Calculated properties

formula, space group, case, functional, remark, net spin moment [μB/atom], experimental value
Sr2Mn2OTe2F2, I4/mmm, "-1.5% strain along [110], no Poisson relaxation", EV93, -, 0.00, -
manganese metasilicate (MnSiO3), R-3, "biaxial ε_∥ = +1.6%, (0001) plane", r2SCAN meta-GGA, -, 0.00, -
NiZrF6, Fm-3m, "biaxial ε_∥ = +1.5%, (001) plane", PBEsol+U, -, 0.25, -
Fe2Pd4CuPt, Cmmm, under 12 GPa, AM05, -, 0.94, -
corundum vanadium sesquioxide, -, "-3% biaxial strain parallel to (10-10), zero out-of-plane strain", PBEsol+SOC, -, 0.41, -
stannite copper manganese tin sulfide, -, "biaxial ε_∥ = +1.5%, (110) plane", DFT (PBEsol), -, 0.60, "unstrained Cu2MnSnS4 (I-42m): saturation moment per atom = 0.5875 μB (in a saturating field, 1.4 K, vibrating-sample magnetometry)"
BaCu3O4, Cmmm, -, DFT (PBEsol), doubtful: two programs disagree under PBEsol, 0.06, -
Cu2Sb-type manganese aluminum germanide, -, "+2% biaxial strain parallel to (110), zero out-of-plane strain", HSE06 hybrid DFT, -, 1.22, "unstrained MnAlGe (Cu2Sb type, P4/nmm): saturation moment per atom = 0.567 μB"